DFT results

- GeMg2Se3 (space group P-3m1): GGA-PBE volume 22 Å³ per atom
- magnesium chromium oxide (MgCrO4) (space group I4_1/amd): r²SCAN volume 11 Å³ per atom [experiment: MgCrO4 (Cmcm): volume 11.78 Å³/atom (diffraction)]
- tantalum tungsten molybdenum phosphide (Ta2WMoP4) (space group Cm): GGA-PBEsol density of states within about 0.4 eV of the Fermi energy 0.401 states/eV per atom
- galena (PbS) (space group Fm-3m), (001) surface, 8.8 Å film: GGA-PBEsol γ_surf 0.3 J/m2
- scandium gallium oxide (ScGaO3) (space group R3c): r²SCAN average high-frequency dielectric constant 4.274, long-wavelength refractive index n_∞ averaged over polarisation directions 2.067, signed birefringence (n_ε − n_ω) -0.048
- La2SO6 (space group C2/c), (001) surface, 16.1 Å film: DFT-LDA (remark: doubtful: it includes the strain energy of another functional's geometry) γ_surf 1.0 J/m2
- α-WB: GGA-PBEsol volume 10 Å³ per atom [experiment: volume 10.27 Å³/atom (diffraction)]
- L12 Ni3Mn (space group Pm-3m): GGA-PBEsol magnetic moment per atom 1.1 Bohr magnetons per atom [experiment: saturation moment per atom 1.1 μB (Cu3Au(L1_2) type, ordered, extrapolated to 0 K, highest reported value)]
- alpha-GaF3: GGA-PBE formation energy per atom -2.6 eV atom⁻¹ [experiment: formation enthalpy -1163 kJ/mol (hexagonal)]
- TlTiAsSe5 (space group P-1): GGA-PBE density ρ 4.850 g/cm³, mean nearest-neighbour distance 2.491 Å, cell parameter a 7.017 Å, cell length b 7.431 Å, cell parameter along the c axis 10.32 Å, average distance between As and its 4 nearest neighbours 2.361 Å
- L12 MnPt3(111) surface (space group Pm-3m), slab thickness = 11.3 Å: GGA-PBEsol density of states within about 0.2 eV of the Fermi energy 0.925 states/eV per atom, spin polarization near the Fermi level 7.29 %, maximum local spin moment 3.963 Bohr magnetons
- copper sulfide (CuS2) (space group Pnnm), (100) slab, slab thickness = 11.8 Å: GGA-PBEsol calculated band-gap energy 0.0 eV [experiment: bulk CuS2 (pyrite, Pa-3): band gap 0 eV (a metal, no gap)]